{"compound": "C₈H₈BrN₃O₂S", "space_group": "P-1", "method": "r2SCAN+rVV10", "atomic volume [Å3/atom]": 11.0, "expt.": "volume 11.59 Å³/atom (292 K, diffraction)"}
{"compound": "Cr₃ScO₉", "space_group": "Cc", "method": "r2SCAN+U", "atomic volume [Å3/atom]": 16.0}
{"compound": "ferroelectric rubidium dihydrogen phosphate", "method": "r²SCAN", "atomic volume [Å3/atom]": 13.3, "expt.": "volume 13.04 Å³/atom (diffraction)"}
{"compound": "IrY₃Ca", "space_group": "P2₁/m", "method": "r²SCAN", "atomic volume [Å3/atom]": 30.5}
{"compound": "Cr₃W₂Ge", "space_group": "R-3m", "method": "r²SCAN", "atomic volume [Å3/atom]": 13.2}
{"compound": "Bi₅Mg₇", "space_group": "C2/m", "method": "r2SCAN+rVV10", "atomic volume [Å3/atom]": 28.2}
{"compound": "Rh₂TiHf", "space_group": "P4/mmm", "method": "r²SCAN", "atomic volume [Å3/atom]": 16.0}
{"compound": "Ga₇CuBa₂", "space_group": "P-4m2", "method": "r²SCAN", "atomic volume [Å3/atom]": 21.8}